Calculations on GaO₈Sc₃Zn₂ in R3̄m with DFT-PBEsol yield a hole eff. mass (directional harmonic avg.) of 1.422 mₑ.
Calculations on a neutral Pt-on-Sb antisite defect in C1b MnPtSb (24-atom cell, from the pure elements) with WC (remark: doubtful: it includes the strain energy of another functional's geometry) yield a formation energy E_f of 1.7 eV.
Calculations on Al₂Ga₃P₅(010) in Cm (7.7 Å film) with PET-OMat-S (machine-learned potential) yield a surface energy γ of 0.8 J m-2.
With DFT-PBE, we obtain for AlAsGaN(112̄0) in R3m (7.1 Å film) an electron affinity of 4.1 eV.
With CHGNet 0.3.0 (machine-learned potential), we obtain for the (010) surface of Nb2O5 in Pmmn (12.9 Å film) a surface energy γ of 0.4 J m-2.
Calculations on HfNbO₄(100) in Pmmn (7.1 Å film) with r²SCAN+SOC (remark: doubtful: the gap is so narrow that the bands may be crossed or inverted) yield a calculated Eg (direct) of 0.110 eV.
Calculations on Li2MgC2O6 in R-3 with HSE06@PBE yield a calculated electronic band gap of 6.6 eV.
With DFT-r2SCAN, we obtain for GaP(110) (11.7 Å film) a calculated electronic band gap of 1.5 eV. In the lab, bulk GaP (zinc blende, F-43m) shows a band gap of 2.26 eV (indirect).
Calculations on AsGa(110) (16.3 Å film) with PBEsol+D3(BJ)+SOC yield a valence band maximum below the vacuum level of 4.9 eV. In experiments on the (110) surface of AsGa (F-43m), the ionisation energy is 5.4 eV (single crystal, (110) face, cleaved surface, photoelectric yield spectra).
With GFN1-xTB (tight binding), we obtain for a neutral S vacancy (site 1 of 3) in Mo2S3Se in Pmn21 (24-atom cell) (remark: doubtful: it relaxed to a cell whose proportions differ from the given one's by over 8%) a calculated largest energy gap near the Fermi level of 0.311 eV and a calculated E_gap (HOMO-LUMO) of 0.311 eV. Experimentally, Mo2S3Se (alloy, P63/mmc) has an optical gap of 1.79 eV (1 layer, photoluminescence).
Calculations on a neutral O vacancy (site 1 of 5) in LaP3O9 in C2221 (26-atom cell, from the pure elements) with PBEsol+D3(BJ) (remark: doubtful: it includes the strain energy of another functional's geometry) yield a formation energy E_f of 3.9 eV.
Calculations on a sheet of Pt₂SSe₃ with DFT-PBEsol yield a valence band maximum below the vacuum level of 5.8 eV.